MnFe3Si4 in R3 by MACE-MPA-0 (machine-learned potential) -> bulk modulus 164 GPa
SrGaTaO5 in C2/c, +1.5% uniaxial strain along [010] by HSE06 -> volume 13.8 Å³/atom
Ac2HfN2Se2 in I4/mmm by HSE06 -> calculated smallest direct gap 2.070 eV, median energy of the optical transitions 6.643 eV
calcium zinc oxysulfide (CaZnOS) in P6_3mc by MACE-MPA-0 (machine-learned potential) -> energy of formation -1.95 eV/atom
Ba2SrCaP2O in Cmcm by PBEsol -> hole mass (harmonic mean over directions) 0.248 m_e, energy relative to the Immm order -8.145 meV/atom
URu3B2 in P6/mmm by PBEsol -> energy of formation -0.43 eV/atom
BaC2 in C2/m by PBEsol -> lowest optical phonon at the zone centre (negative if imaginary) 166.8 cm⁻¹, mean electronic relative permittivity 3.719, long-wavelength refractive index (mean over directions) 1.929
Cu2GaBSe4 in Ama2, on the lattice of Cu2InBSe4 by LDA -> density of states within about 0.4 eV of the Fermi level 0.151 states/eV per atom
β-arsenic tritelluride, +0.8% uniaxial strain along [0001] by r²SCAN+D3(BJ) -> volume 28.1 Å³/atom; vs lab value: unstrained As2Te3 (C2/m): volume 28.47 Å³/atom (diffraction)
Cd2YPt in Cmcm by optB88-vdW (remark: doubtful: it includes the strain energy of another functional's geometry) -> energy of formation -0.66 eV/atom
Mg6Co2Ag in P-3m1 by HSE12s -> calculated band gap 0.00 eV
NaBaTiBiO6 in F-43m by HSE06 -> density 6.509 g/cm³, mean distance to the nearest neighbour 2.147 Å, lattice constant a 8.060 Å, mean distance from the Ba site to its 12 nearest neighbours 2.850 Å